crystal; space group; system; functional; result; experiment
zincblende gallium antimonide; -; -; DFT-r2SCAN; "Hill-averaged shear modulus GH 33.96 GPa; Hill Young's modulus EH 84.06 GPa; C11 86.30 GPa; C12 36.93 GPa; C44 42.06 GPa"; shear modulus = 34.2 GPa (isotropic average of measured elastic constants), Young's modulus = 85 GPa (polycrystal, 298 K), C11 = 88.4 GPa (at 298 K, from ultrasonic wave velocities), C12 = 40.33 GPa (single crystal, 293 K, ultrasonic), C44 = 43.22 GPa (cubic)
Sc3La2P4As; Imm2; -; SevenNet-l3i5 (machine-learned potential); "Hill-averaged shear modulus GH 32.55 GPa; Hill Young's modulus EH 86.09 GPa; highest phonon frequency at q = 0 for the cell used in the calculation 296.7 cm⁻¹; mixing energy relative to La5P4As and Sc5P4As in the Immm structure 96.41 meV/atom; isotropic Poisson ratio (VRH) 0.323; longitudinal sound speed in the polycrystalline material 5.256 km/s"; -
Na2BaO2; P-3m1; -; BEEF-vdW; "Hill-averaged shear modulus GH 31.80 GPa; Hill Young's modulus EH 79.89 GPa; C11 95.10 GPa; C12 32.06 GPa; C13 36.51 GPa"; -
AlSc2N; P63/mmc; -; MACE-MPA-0 (machine-learned potential); "Hill-averaged shear modulus GH 72.37 GPa; Hill Young's modulus EH 171.6 GPa; C11 179.7 GPa; C12 42.03 GPa; C13 35.01 GPa; C33 239.2 GPa"; -
In3Ga2As5; Imm2; -; PET-OMAD-S (machine-learned potential); "Hill-averaged shear modulus GH 28.11 GPa; Hill Young's modulus EH 72.30 GPa; highest phonon frequency at q = 0 for the cell used in the calculation 244.3 cm⁻¹; isotropic Poisson ratio (VRH) 0.286; calculated Vickers hardness (empirical relation) 4.244 GPa; longitudinal sound speed in the polycrystalline material 4.132 km/s"; -
Zn2Hg2CdS5; Imm2; -; Stillinger-Weber (force field); "Hill-averaged shear modulus GH 25.92 GPa; Hill Young's modulus EH 69.56 GPa; isotropic Poisson ratio (VRH) 0.342; longitudinal sound speed in the polycrystalline material 4.290 km/s; aggregate shear-wave velocity VS 2.103 km/s; Debye characteristic temperature from elastic data 248.0 K"; -
Sn2BeMgP2As2; P1; -; PET-OMat-S (machine-learned potential); "Hill-averaged shear modulus GH 32.72 GPa; Hill Young's modulus EH 82.43 GPa; highest phonon frequency at q = 0 for the cell used in the calculation 524.1 cm⁻¹; mixing energy relative to BeSnPAs and MgSnPAs in the Cc structure 22.76 meV/atom; isotropic Poisson ratio (VRH) 0.260; longitudinal sound speed in the polycrystalline material 4.917 km/s"; -
Sc6Pd3Li2Ag; Immm; -; SevenNet-0 (machine-learned potential); "Hill-averaged shear modulus GH 8.60 GPa; Hill Young's modulus EH 24.82 GPa; highest phonon frequency at q = 0 for the cell used in the calculation 282.5 cm⁻¹; mixing energy relative to Sc2PdAg and Sc2PdLi in the Fm-3m structure -8.703 meV/atom; isotropic Poisson ratio (VRH) 0.442; longitudinal sound speed in the polycrystalline material 3.998 km/s"; -
Cs3ClI2; P-3m1; -; MACE-MPA-0 (machine-learned potential); "Hill-averaged shear modulus GH 3.78 GPa; Hill Young's modulus EH 9.81 GPa; C11 14.15 GPa; C12 5.89 GPa; C13 6.02 GPa; C33 10.13 GPa"; -
NaLiZnSeS; Cm; -; PET-OMAD-S+D3(BJ) (machine-learned potential); "Hill-averaged shear modulus GH 26.63 GPa; Hill Young's modulus EH 66.52 GPa; highest phonon frequency at q = 0 for the cell used in the calculation 466.1 cm⁻¹; mixing energy relative to NaLiZnSe2 and NaLiZnS2 in the P3m1 structure 4.690 meV/atom; isotropic Poisson ratio (VRH) 0.249; longitudinal sound speed in the polycrystalline material 4.596 km/s"; -
rubidium iodide (RbI); P63/mmc; -; DFT-r2SCAN; "Hill-averaged shear modulus GH 5.05 GPa; Hill Young's modulus EH 13.13 GPa; energy relative to the rock-salt phase 21.06 meV/atom; isotropic Poisson ratio (VRH) 0.300; longitudinal sound speed in the polycrystalline material 2.256 km/s"; "RbI (Fm-3m): longitudinal speed of sound = 2.245 km/s (298 K); RbI (NaCl structure, Fm-3m): shear modulus = 5.03 GPa (polycrystal, 298 K, Voigt-Reuss-Hill average of single-crystal constants, from single-crystal elastic constants), Young's modulus = 13.04 GPa (polycrystal, 298 K, Voigt-Reuss-Hill average of single-crystal constants, from single-crystal elastic constants), Poisson's ratio = 0.304 (polycrystal, 298 K, Voigt-Reuss-Hill average of single-crystal constants, from single-crystal elastic constants)"
AlSrSiO4F; C2/c; -; DFT-PBEsol; "Hill-averaged shear modulus GH 61.15 GPa; Hill Young's modulus EH 158.9 GPa; highest phonon frequency at q = 0 for the cell used in the calculation 921.7 cm⁻¹; isotropic Poisson ratio (VRH) 0.300; longitudinal sound speed in the polycrystalline material 7.223 km/s; aggregate shear-wave velocity VS 3.863 km/s"; -
HfTi3C2N2; Cmmm; -; GFN1-xTB (tight binding); "Hill-averaged shear modulus GH 125.1 GPa; Hill Young's modulus EH 315.7 GPa; isotropic Poisson ratio (VRH) 0.262; longitudinal sound speed in the polycrystalline material 7.057 km/s; aggregate shear-wave velocity VS 4.010 km/s; Debye characteristic temperature from elastic data 616.5 K"; -
Ag2NaCl3; I4/mmm; -; PET-OMat-S (machine-learned potential); "Hill-averaged shear modulus GH 10.27 GPa; Hill Young's modulus EH 28.07 GPa; C11 47.60 GPa; C12 27.59 GPa; C13 28.01 GPa; C33 51.58 GPa"; -
Zn4CsP2As; P4/mmm; -; MACE-MPA-0+D3(BJ) (machine-learned potential); "Hill-averaged shear modulus GH 19.74 GPa; Hill Young's modulus EH 50.59 GPa; C11 83.48 GPa; C12 21.27 GPa; C13 23.92 GPa; C33 50.44 GPa"; -
Ni6Ru3W2Mo; C2/m; -; SevenNet-l3i5 (machine-learned potential); "Hill-averaged shear modulus GH 75.90 GPa; Hill Young's modulus EH 206.5 GPa; highest phonon frequency at q = 0 for the cell used in the calculation 257.3 cm⁻¹; mixing energy relative to WRuNi2 and MoRuNi2 in the P4/mmm structure 0.551 meV/atom; isotropic Poisson ratio (VRH) 0.360; longitudinal sound speed in the polycrystalline material 5.367 km/s"; -
Rb2Cs2ThO4; C2/m; -; DFT-PBEsol; "Hill-averaged shear modulus GH 11.30 GPa; Hill Young's modulus EH 27.55 GPa; isotropic Poisson ratio (VRH) 0.219; longitudinal sound speed in the polycrystalline material 2.370 km/s; aggregate shear-wave velocity VS 1.422 km/s"; -
TeSeO6; Pnn2; -; MACE-MPA-0 (machine-learned potential); "Hill-averaged shear modulus GH 41.26 GPa; Hill Young's modulus EH 105.7 GPa; highest phonon frequency at q = 0 for the cell used in the calculation 655.8 cm⁻¹; mixing energy relative to TeO3 and SeO3 in the Pnna structure 4.578 meV/atom; isotropic Poisson ratio (VRH) 0.281; longitudinal sound speed in the polycrystalline material 5.197 km/s"; -
palladium diarsenide (PdAs2); C2/c; -; DFT-PBEsol; "Hill-averaged shear modulus GH 43.13 GPa; Hill Young's modulus EH 111.5 GPa; isotropic Poisson ratio (VRH) 0.293; longitudinal sound speed in the polycrystalline material 4.478 km/s; aggregate shear-wave velocity VS 2.424 km/s"; -
ordered CdSe0.5Te0.5; P3m1; -; PET-OMAD-S (machine-learned potential); "Hill-averaged shear modulus GH 13.36 GPa; Hill Young's modulus EH 36.45 GPa; C11 62.36 GPa; C12 37.48 GPa; C13 31.98 GPa; C33 73.46 GPa"; -
FeReB2; Amm2; -; SevenNet-l3i5 (machine-learned potential); "Hill-averaged shear modulus GH 90.63 GPa; Hill Young's modulus EH 246.9 GPa; isotropic Poisson ratio (VRH) 0.362; longitudinal sound speed in the polycrystalline material 5.926 km/s; aggregate shear-wave velocity VS 2.754 km/s; Debye characteristic temperature from elastic data 441.3 K"; -
delta′-niobium nitride; P63/mmc; at 10 GPa; PET-OMAD-S (machine-learned potential); "Hill-averaged shear modulus GH 187.3 GPa; Hill Young's modulus EH 474.6 GPa; C11 566.6 GPa; C12 234.3 GPa; C13 217.0 GPa; C33 581.1 GPa"; "NbN (hexagonal epsilon-NbN, P63/mmc) at ambient pressure: shear modulus = 200.5 GPa (ceramic, 300 K, ultrasonic interferometry); NbN (ε, hexagonal, P63/mmc) at ambient pressure: Young's modulus = 483.4 GPa"
Al9RhMoW; P312; -; MACE-MPA-0 (machine-learned potential); "Hill-averaged shear modulus GH 66.25 GPa; Hill Young's modulus EH 171.6 GPa; C11 208.1 GPa; C12 99.24 GPa; C13 94.39 GPa; C33 272.0 GPa"; -
Au3RbTe2; P-3m1; -; PET-MAD-S 1.6+D3(BJ) (machine-learned potential); "Hill-averaged shear modulus GH 6.26 GPa; Hill Young's modulus EH 16.72 GPa; C11 28.47 GPa; C12 13.93 GPa; C13 17.36 GPa; C33 15.82 GPa"; -